{"formula": "Cu2Mn5LiKAs5", "sg": "P-4m2, #115", "xc": "r2SCAN meta-GGA", "bulk modulus K [GPa]": 43}
{"formula": "Mo4Al2O9", "sg": "P-3c1, #165", "xc": "r²SCAN+U", "bulk modulus K [GPa]": 216}
{"formula": "2H epsilon-GaSe", "xc": "r²SCAN+rVV10", "bulk modulus K [GPa]": 32, "measured": "bulk modulus 28.6 GPa (the Reuss average, which is a lower bound, from measured elastic constants)"}
{"formula": "TaFeB", "sg": "P-62m", "xc": "r2SCAN meta-GGA", "bulk modulus K [GPa]": 263}